Simulation summary

Compound	Space group	System	Method	Remark	Result	measured
MgHg2STe2	P1	-	PET-OMat-S+D3(BJ) (machine-learned potential)	-	bulk modulus 43 GPa	-
PtFe3	I4/mmm, no. 139	-	MEAM (force field)	-	elastic constant C44 89.00 GPa; Poisson's ratio (Hill average) 0.374	-
PdPtZrMg(110) surface	F-43m, no. 216	11.4 Å slab	GGA-PBEsol	doubtful	density of states within about 0.2 eV of the Fermi level 0.634 states/eV per atom	-
In6Ag3Ba2(10-10) surface	P-62m, no. 189	14.9 Å slab	r²SCAN	-	surface energy 0.62 J/m²	-
AlZn3Mg2	R-3m, no. 166	-	optPBE-vdW	-	density of states within about 0.4 eV of the Fermi level 0.344 states/eV per atom	-
La2CrAl3	P63/mmc	Mn substituting for Cr, 1 in 6	HSE	-	density of states within about 0.4 eV of the Fermi level 0.456 states/eV per atom; spin polarisation near the Fermi level 14.80 %; net spin moment of the cell 21.22 μB; largest spin moment on one atom 4.341 μB	-
Ruddlesden–Popper Ti2Sr3O7	I4/mmm, no. 139	Ga replacing Ti (Ga_Ti), substituted fraction x = 1/8	B1WC	doubtful: the moment doesn't fit the electron count, so bands are partly filled on this k-mesh	calculated widest gap near the Fermi level 2.581 eV; calculated gap between filled and empty levels 0.000 eV; net spin moment of the cell 0.500 μB; largest spin moment on one atom 0.120 μB	undoped Ti2Sr3O7 (I4/mmm): band gap 3.14 eV (powder, UV-visible diffuse reflectance)
Zn3HgCd3Te7	Cm, no. 8	-	DD-RSH-CAM	-	calculated widest gap near the Fermi level 1.497 eV; calculated gap between filled and empty levels 1.497 eV	-
ZrBaO3	I4/mcm, no. 140	C replacing O (C_O) (6-fold site), substituted fraction x = 1/24	r²SCAN	-	substitution energy 8.88 eV	-
PtIr5W2	Amm2, no. 38	-	DFT-LDA	-	density of states within about 0.4 eV of the Fermi level 0.676 states/eV per atom	-
ZnCd2Mg3Se6	P3m1, no. 156	neutral Cd vacancy defect (Vac_Cd) (site 2 of 2), 48 atoms/cell	HSE	-	calculated widest gap near the Fermi level 1.716 eV; calculated gap between filled and empty levels 0.027 eV; net spin moment of the cell 1.954 μB; largest spin moment on one atom 0.337 μB	-
L10 NiCo	-	-	MS0	-	calculated band gap 0.00 eV	-
In2Au	Fm-3m, no. 225	Be replacing In (Be_In), substituted fraction x = 1/16	PBEsol+U+SOC	doubtful	density of states within about 0.4 eV of the Fermi level 0.303 states/eV per atom	-
PbLi2GeS3Se(010) surface	Cm, no. 8	18.4 Å slab	DFT-LDA	doubtful: it includes the strain energy of another functional's geometry	surface energy 0.45 J/m²	-
HfRuGa5	P4/mmm	neutral Ru-on-Ga antisite (11-fold site), 28-atom cell, from the pure elements	r²SCAN	-	defect formation energy 0.59 eV	-
PtPd2Te6	R-3	(10-10) surface, 8.1 Å film	r²SCAN	-	mean distance to the nearest neighbour 2.637 Å; distance between the film's outermost nuclei 6.842 Å; shortest distance between two atoms 2.578 Å	-
TlHf2C MAX phase	-	-	HSE03	-	density of states within about 0.4 eV of the Fermi level 0.224 states/eV per atom	-
GaPtZr	P-62c, no. 190	-	SG4	-	density of states within about 0.4 eV of the Fermi level 0.405 states/eV per atom	-
Nb2GaC MAX phase	P63/mmc	Br substituting for C, 1 in 8	r²SCAN+SOC	-	density of states within about 0.4 eV of the Fermi level 0.444 states/eV per atom	-
WSrO4	P2/c, no. 13	-	GGA-PBEsol	-	energy of formation -2.67 eV per atom	WSrO4 (I41/a): formation enthalpy -1639 kJ/mol (298 K, Barin's thermochemical tables)
Rh2O3(II)-type Fe2O3	-	C replacing O (C_O) (site 1 of 2), substituted fraction x = 1/24	r²SCAN	doubtful: the run may have ended in a false, metastable or unconverged electronic or spin state	substitution energy 7.91 eV	-
ordered Ga0.625Al0.375Sb	Cmm2, no. 35	As replacing Sb (As_Sb) (next to 3 Al and 1 Ga), substituted fraction x = 1/16	PBE0	-	calculated widest gap near the Fermi level 1.635 eV; calculated gap between filled and empty levels 1.635 eV	-
Cu9Ag(110) surface	Pmmm, no. 47	6.3 Å slab	WC	doubtful: it includes the strain energy of another functional's geometry	surface energy 1.80 J/m²	-
VNa3Br6(100) surface	C2, no. 5	6.7 Å slab	r²SCAN	-	net moment 0.20 μB per atom	-